monoclinic Zn2Hg2Se3Te [Pm]; Stillinger-Weber (force field); bulk modulus B0: 59 GPa
orthorhombic Al2ZnNiIr2Nb3 [Amm2]; PBEsol; V/N: 14.9 A^3/atom
C4O6 [P21/c], at 2 GPa; HSE06+D3(BJ); calculated smallest valence-to-conduction band gap at the same k-point: 5.255 eV
monoclinic Pb5Si3 [Cm]; rev-vdW-DF2; E_f: 0.49 eV atom⁻¹
orthorhombic CuNiAgHf [Pmmm]; PBEsol; lowest q = 0 optical phonon frequency ν_opt (minus sign if imaginary): -50.28 1/cm
rhombohedral NaNCO [R3m]; PBEsol; V/N: 14.3 A^3/atom; vs experimental value: volume 13.93 Å³/atom (diffraction)
cubic Al2NiRh [Fm-3m]; PET-OMAD-S (machine-learned potential); lowest q = 0 optical phonon frequency ν_opt (minus sign if imaginary): 173.2 1/cm
HfPb2GeO8 [Imm2]; LDA (remark: doubtful: it includes the strain energy of another functional's geometry); E_f: -2.03 eV atom⁻¹
cubic PdIrYLa [F-43m]; rVV10; E_f: -0.81 eV atom⁻¹
tetragonal Pt5Co [P4/mmm]; r²SCAN+rVV10; V/N: 14.5 A^3/atom
tetragonal LiBrF4 [I-4]; r2SCAN; E_f: -1.69 eV atom⁻¹
trigonal InSiO3 [P-31m]; r2SCAN; average high-frequency dielectric constant: 3.475; long-wavelength index of refraction (isotropic average): 1.864; birefringence Δn (ne − no): 0.029
PbAl2ZrO6 [P-3m1]; LDA (remark: doubtful: it includes the strain energy of another functional's geometry); E_f: -2.84 eV atom⁻¹
trigonal TiZr [P-3m1], 2 + 2 superlattice; PBEsol+DMFT; largest paramagnetic-state d-shell local moment at long times: 0.123 Bohr magnetons; largest instantaneous d-shell magnetic moment: 1.661 Bohr magnetons; quasiparticle mass enhancement factor m*/mb: 1.102
triclinic MgCaLi2Br4Cl2 [P1]; PBEsol; lowest q = 0 optical phonon frequency ν_opt (minus sign if imaginary): 54.15 1/cm; average high-frequency dielectric constant: 3.337; long-wavelength index of refraction (isotropic average): 1.827
trigonal Sn2ZrO6 [P-31m]; PBEsol; E_f: -2.27 eV atom⁻¹
tetragonal Zn2PdNiAs2 [P-4m2], +1.5% uniaxial strain along [100], other dimensions held; PBEsol (remark: without LO-TO splitting); highest optical phonon frequency at Γ: 230 1/cm
orthorhombic ZnPd3O6 [Cmmm]; r2SCAN; length of lattice vector a: 7.118 Å; length of lattice vector b: 9.904 Å; unit-cell parameter c: 3.112 Å; ρ: 7.276 g cm⁻³; avg. NN distance rNN: 1.995 Å
Ga2AlP2N [Imm2]; BEEF-vdW; calculated band gap: 0.77 eV
monoclinic Pb4SrBaTe6 [C2/m], -3.6% uniaxial strain along [010], other dimensions held; rev-vdW-DF2; calculated smallest valence-to-conduction band gap at the same k-point: 1.087 eV
cubic BiAgTl2Cl6 [Fm-3m]; LDA; average electron effective mass: 0.35 m0
MoRh [P-6m2]; HSE06; calculated band gap: 0.00 eV; vs experimental value: MoRh (phase not stated): band gap 0 eV (a metal, no gap)
defect chalcopyrite Al2CdS4 [I-4]; HSE06+BSE; refractive index at 589 nm including excitonic effects: 2.417
tetragonal PtS, -2.4% biaxial strain in the (110) plane, other dimensions held; GFN1-xTB (tight binding) (remark: doubtful: it relaxed to a cell whose proportions differ from the given one's by over 8%); lowest q = 0 optical phonon frequency ν_opt (minus sign if imaginary): 76.51 1/cm